compound & space group & case & measured & functional & remark & result \\
\hline
B20 RuGe & P213 & -0.75% uniaxial strain along [001] & unstrained RuGe (B20 cubic, P213): band gap = 0.15 eV (ceramic, electrical resistivity) & r2SCAN0 & doubtful & calculated smallest direct gap 1.436 eV \\
monoclinic Al2 C3 Ti2 & C2/m, monoclinic & - & - & r2SCAN & - & mean distance from the Ti site to its 5 nearest neighbours 2.162 Å \\